First-principles data

Within DFT-r2SCAN, Ta<sub>2</sub>V<sub>3</sub> [Fmmm] (under 12 GPa pressure) is found to have a volume per atom of 14.4 Å³/atom. Within PET-MAD-S 1.6+D3(BJ) (machine-learned potential), GaBNP [Pmc21] is found to have a volume per atom of 11.7 Å³/atom. Within PET-OMat-S (machine-learned potential), SrGeV<sub>2</sub>O<sub>8</sub> [P-3] is found to have a volume per atom of 14.8 Å³/atom. Within DFT-r2SCAN, Cu<sub>2</sub>GeSe<sub>2</sub>Te [Imm2] is found to have a volume per atom of 23.2 Å³/atom. Within DFT-PBEsol, Zr<sub>2</sub>Ir<sub>3</sub>Al<sub>2</sub> [R-3m] is found to have a volume per atom of 17.2 Å³/atom. Within MACE-MPA-0 (machine-learned potential), Ti<sub>4</sub>IrAg [P4/mmm] is found to have a volume per atom of 16.4 Å³/atom. ordered SiS<sub>0.5</sub>TeSe<sub>0.5</sub> [Cm] was studied in vdW-DF2, where its volume per atom equals 34.9 Å³/atom. Zr<sub>4</sub>PdAu [P4/mmm] was studied in r2SCAN+D3(BJ), where its volume per atom equals 20.2 Å³/atom. Ta<sub>2</sub>V<sub>2</sub>AlSn [C2/m] was studied in DFT-HSE06, where its volume per atom equals 16.2 Å³/atom. Measurements on MgPbF6 (R-3) find a volume of 13.88 Å³/atom (diffraction). Within PET-MAD-S 1.6 (machine-learned potential), MgPbF<sub>6</sub> [Fm-3m] is found to have a volume per atom of 16.5 Å³/atom. ScAgAl [Amm2] was studied in DFT-r2SCAN, where its volume per atom equals 18.8 Å³/atom. Within DFT-PBEsol, ordered Hf<sub>0.5</sub>Ti<sub>0.5</sub>NiSi<sub>4</sub> [P2/m] is found to have a volume per atom of 14.9 Å³/atom. LaScNb<sub>2</sub>O<sub>8</sub> [I-4] was studied in DFT-PBEsol, where its volume per atom equals 12.2 Å³/atom. ordered Cs<sub>0.5</sub>K<sub>0.5</sub>InCl<sub>3</sub> [R3] was studied in r2SCAN+D3(BJ)-ATM, where its volume per atom equals 31.7 Å³/atom. W<sub>2</sub>N [P6<sub>3</sub>/mmc] (+3% biaxial strain parallel to (10-10)) was studied in PET-MAD-S 1.6 (machine-learned potential), where its volume per atom equals 12.5 Å³/atom. Sc2SnSb [R-3m] was studied in OFR2, where its volume per atom equals 24.8 Å³/atom.